La3Y3Bi3Te2Se (Cm) / r²SCAN / volume 32.0 Å³ per atom
Fe9Ge (C2/m), at 20 GPa / GGA-PBEsol (remark: without LO-TO splitting) / top optical phonon 364 cm⁻¹
YSeO3F (P21/m), +1.5% uniaxial strain along [100] / GGA-PBEsol / static permittivity 8.1
MgZnSn2Se3Te (Cm) / MACE-MPA-0 (machine-learned potential) / energy of formation -0.56 eV per atom
CsCl-type CoSi / HSE / largest spin moment on one atom 1.021 μB
ZrNiAgAl (P-6m2) / EAM (force field) / volume 17.6 Å³ per atom
CaNiPd (Imma) / PET-OMat-S (machine-learned potential) / lowest optical phonon at the zone centre (negative if imaginary) 91.89 cm⁻¹
CaAl2Se3S (Ccc2) / GGA-PBEsol / volume 23.6 Å³ per atom
C-type Lu2Si2O7, at a pressure of 4 GPa / HSE / computed smallest direct gap 6.600 eV [experiment: Lu2Si2O7 (C2/m) at ambient pressure: optical gap = 7.15 eV (10 K, exciton peak in synchrotron VUV luminescence excitation)]
γ-InSe, (0001)-plane biaxial strain: -2% / PET-OMat-S+D3(BJ) (machine-learned potential) / mean lattice thermal conductivity at 300 K 7.174 W/(m K) / lattice thermal conductivity across the c axis at 300 K 10.05 W/(m K) / lattice thermal conductivity along the c axis at 300 K 1.427 W/(m K) / mean lattice thermal conductivity at 300 K with a single isotope of each element 7.319 W/(m K) [experiment: unstrained InSe (R3m): thermal conductivity = 0.76 W/(m K) (along c, 295 K, time-domain thermoreflectance); unstrained InSe (γ, R3m): thermal conductivity = 0.76 W/(m K) (along c), thermal conductivity = 8.5 W/(m K) (in the basal plane)]
La2Zn2AsSbO2 (P4mm), (001)-plane biaxial strain: +1.6% / r²SCAN / lowest optical phonon at the zone centre (negative if imaginary) 50.38 cm⁻¹
Mg5CdTe6 (P31m) / optPBE-vdW / energy of formation -0.86 eV per atom
ZrVB4 (Immm), on the lattice of TaVB4 / GGA-PBEsol / electron-phonon coupling constant λ 0.241 / electrons' mean free path at 300 K 14.61 nm
Zn2SSe (P3m1), ε_[0001] = +2.25%, uniaxial / DFT-LDA / volume 20.2 Å³ per atom
Nb2WMo4 (R3m) / r²SCAN / computed band gap 0.00 eV
TiRhAs (F-43m) / GGA-PBEsol / energy of formation -0.91 eV per atom
FeAs2O (Pmc21), ε_[100] = -1.2%, uniaxial / SOGGA / largest spin moment on one atom 3.089 μB
Be2Cd2ZnHgS6 (Cm) / GGA-PBEsol / volume 20.1 Å³ per atom
AgCuIn (I4mm), (100)-plane biaxial strain: -3% / r2SCAN+SOC / volume 16.8 Å³ per atom
In3Ga4P6As (R3m) / HLE16 / computed smallest direct gap 1.206 eV
Ta2PtCu3 (R-3m) / r2SCAN+SOC / density of states within about 0.2 eV of the Fermi level 0.875 states/eV per atom
AlZn2SbSO5 (P1) / r²SCAN / volume 11.9 Å³ per atom
RbBa2SbO (P4/mmm), keeping the KBa2SbO lattice / HSE / computed band gap 0.79 eV
fluorite-type PtAl2 (Fm-3m) / PET-MAD-S 1.6 (machine-learned potential) / volume 17.2 Å³ per atom [experiment: volume = 17.20 Å³/atom (diffraction)]